Calculated properties

| formula | symmetry | system | theory | remark | highest Γ-point phonon frequency [1/cm] | measured |
|---|---|---|---|---|---|---|
| α-As₂Te₃ | - | - | r2SCAN+D3(BJ) | without LO-TO splitting | 204 | highest zone-centre phonon = 200 cm⁻¹ (alpha, monoclinic, powder, 300 K, Raman spectroscopy) |
| galena (PbS) | - | biaxially strained by +1% in the (001) plane, cell otherwise fixed | GGA-PBE | without LO-TO splitting | 45 | unstrained PbS (Fm-3m): highest zone-centre phonon = 65 cm⁻¹ (at 300 K) |
| rock-salt NaH | - | under biaxial strain of +1% in the (001) plane | GGA-PBE | without LO-TO splitting | 517 | unstrained NaH (Fm-3m): highest zone-centre phonon = 500.3 cm⁻¹ (powder, zone-centre TO phonon) |
| HgZnF₄ | Cmmm | - | SevenNet-0 (machine-learned potential) | without LO-TO splitting | 443 | - |
| PbBi₂Te₄ | I4̄m2 | - | GGA-PBE | without LO-TO splitting | 102 | - |
| glaserite-type K₃NaSe₂O₈ | P3̄m1 | +3% strain along [11̄00], no Poisson relaxation | GGA-PBEsol | without LO-TO splitting | 901 | - |
| NaLaZr₂O₆ | P4/mmm | - | SevenNet-0 (machine-learned potential) | without LO-TO splitting | 751 | - |
| ScAl₂N₃ | Immm | cell parameters taken from GaAl₂N₃ | GGA-PBEsol | without LO-TO splitting | 732 | - |
| TaZn₂ | Cmmm | - | PET-OMat-S (machine-learned potential) | without LO-TO splitting | 216 | - |
| Ta3C2 | P63/mmc | - | PET-OMat-S (machine-learned potential) | without LO-TO splitting | 657 | - |
| TiWAl6 | C2/m | - | PET-MAD-S 1.6 (machine-learned potential) | without LO-TO splitting | 380 | - |
| CsCl-type CoGa | - | - | GGA-PBE | without LO-TO splitting | 230 | - |